1. monoclinic Pt3Al4 (C2/m, monoclinic): DFT-LDA DOS within ~0.2 eV of E_F 0.213 states/eV per atom
2. Nb2AsP (Imm2), +1% uniaxial strain along [100], other dimensions held: TPSS (remark: doubtful) DOS within ~0.2 eV of E_F 0.176 states/eV per atom
3. orthorhombic Zr2Ti2NbN5 (Immm, orthorhombic): GGA-PBEsol DOS within ~0.2 eV of E_F 0.403 states/eV per atom
4. CsCl-type PdAl, under 20 GPa pressure: GGA-PBEsol DOS within ~0.2 eV of E_F 0.302 states/eV per atom, average band velocity magnitude at E_F 9.969 10⁵ m/s
5. hexagonal TiGe (P6_3/mmc, hexagonal), initialized in the NiAs-type phase: DFT-LDA (remark: doubtful) DOS within ~0.2 eV of E_F 0.472 states/eV per atom
6. Ru2Cu (I4/mcm), on the lattice of Co2Cu: GGA-PBE DOS within ~0.2 eV of E_F 1.075 states/eV per atom
7. ordered TaTe1.5Se0.5, nanosheet: DFT-LDA DOS within ~0.2 eV of E_F 0.695 states/eV per atom
8. hexagonal TiCoSi (P-62m, hexagonal): rSCAN DOS within ~0.2 eV of E_F 0.666 states/eV per atom
9. ZrPt2NiGe4 (Pm): GGA-PBEsol DOS within ~0.2 eV of E_F 0.505 states/eV per atom
10. monoclinic BiSbTe3 (C2/m, monoclinic): PBE+D3(BJ) (remark: doubtful) DOS within ~0.2 eV of E_F 0.044 states/eV per atom
11. HfZrSn2Se8, nanosheet, in-plane ε_xx = ε_yy = -1.5%: revPBE (remark: doubtful) DOS within ~0.2 eV of E_F 0.181 states/eV per atom
12. rhombohedral NiFe (R-3m, rhombohedral), [11-20] axis strained by +2%, remaining dimensions unchanged: GGA-PBE DOS within ~0.2 eV of E_F 0.892 states/eV per atom, average band velocity magnitude at E_F 3.448 10⁵ m/s, spin polarization near the Fermi level -54.63 %, largest local magnetic moment (spin contribution) 2.483 μB; vs observed: unstrained NiFe (alloy, Fm-3m): ordered moment = 2.6 μB (for Fe, neutron diffuse scattering)
13. PbHfNP, nanosheet, in-plane ε_xx = ε_yy = +3%: GGA-PBEsol DOS within ~0.2 eV of E_F 0.172 states/eV per atom
14. monoclinic ordered Sn0.25Ge0.375Si0.375 (Pm, monoclinic): r2SCAN+rVV10 (remark: doubtful) DOS within ~0.2 eV of E_F 0.038 states/eV per atom
15. orthorhombic AuSn2Bi2 (C222, orthorhombic), constrained to the AuSn2Sb2 lattice: GGA-PBEsol DOS within ~0.2 eV of E_F 0.475 states/eV per atom
16. trigonal EuCd2P2 (P-3m1, trigonal), under 6 GPa pressure: GGA-PBEsol (remark: doubtful) DOS within ~0.2 eV of E_F 0.228 states/eV per atom, spin polarization near the Fermi level 92.23 %
17. monoclinic Ag3Cu3Sn2 (Pm, monoclinic), ε_biax = +1% in the (100) plane: GGA-PBEsol DOS within ~0.2 eV of E_F 0.276 states/eV per atom, strain energy E_s 1.227 meV/atom, mean in-plane stress σ_∥ (positive = tensile) 1.240 GPa
18. 1T-CrS2: GGA-PBE DOS within ~0.2 eV of E_F 0.626 states/eV per atom, average band velocity magnitude at E_F 3.054 10⁵ m/s, spin polarization near the Fermi level 76.08 %, largest local magnetic moment (spin contribution) 2.772 μB
19. hexagonal MoCoGe (P-62m, hexagonal): r²SCAN DOS within ~0.2 eV of E_F 0.550 states/eV per atom, spin polarization near the Fermi level -25.60 %, largest local magnetic moment (spin contribution) 1.192 μB
20. monoclinic Ta2Nb2AsP3 (C2, monoclinic), -1% [100] uniaxial strain: GGA-PBE (remark: doubtful) DOS within ~0.2 eV of E_F 0.107 states/eV per atom
21. cubic VNiSi (F-43m, cubic): GGA-PBEsol DOS within ~0.2 eV of E_F 1.322 states/eV per atom, average band velocity magnitude at E_F 1.451 10⁵ m/s, spin polarization near the Fermi level 77.58 %, Voigt–Reuss–Hill shear modulus 79.83 GPa, Young's modulus E in the Hill approximation 209.2 GPa, elastic stiffness c11 269.2 GPa
22. Zintl phase NaTl: GGA-PBE DOS within ~0.2 eV of E_F 0.417 states/eV per atom, average band velocity magnitude at E_F 6.653 10⁵ m/s
23. Hg (P6/mmm), +0.8% uniaxial strain along [0001]: r²SCAN (remark: doubtful) DOS within ~0.2 eV of E_F 0.153 states/eV per atom
24. trigonal RhPt2Ni (P3m1, trigonal), constrained to the CoPt2Ni lattice: GGA-PBEsol DOS within ~0.2 eV of E_F 1.674 states/eV per atom, average band velocity magnitude at E_F 2.868 10⁵ m/s, spin polarization near the Fermi level -17.55 %, largest local magnetic moment (spin contribution) 0.764 μB
25. GeBiGaS4 (I-4m2): GGA-PBE (remark: doubtful) DOS within ~0.2 eV of E_F 0.088 states/eV per atom
26. trigonal Sn2S2SeTe (P3m1, trigonal), ε_biax = +2% in the (0001) plane: PBE+D3(BJ) DOS within ~0.2 eV of E_F 0.242 states/eV per atom, strain energy E_s 6.252 meV/atom, mean in-plane stress σ_∥ (positive = tensile) 2.039 GPa
27. Cu3Se2 (P-421m), +1% biaxial strain in the (001) plane: r2SCAN+D3(BJ)-ATM DOS within ~0.2 eV of E_F 0.843 states/eV per atom
28. rock-salt SnAs (Fm-3m, cubic): r2SCAN+rVV10 DOS within ~0.2 eV of E_F 0.311 states/eV per atom, average band velocity magnitude at E_F 15.05 10⁵ m/s
29. hcp Fe (P63/mmc): WC DOS within ~0.2 eV of E_F 1.170 states/eV per atom
30. orthorhombic Zr2VCo3Si3 (Amm2, orthorhombic): RPBE DOS within ~0.2 eV of E_F 0.773 states/eV per atom
31. trigonal TaSi3C2Ge2 (P3m1, trigonal), under 15 GPa pressure: GGA-PBE DOS within ~0.2 eV of E_F 0.247 states/eV per atom
32. hexagonal ordered CdSe0.5Te0.5 (P-6m2, hexagonal), under 1.5 GPa pressure: GGA-PBEsol DOS within ~0.2 eV of E_F 0.129 states/eV per atom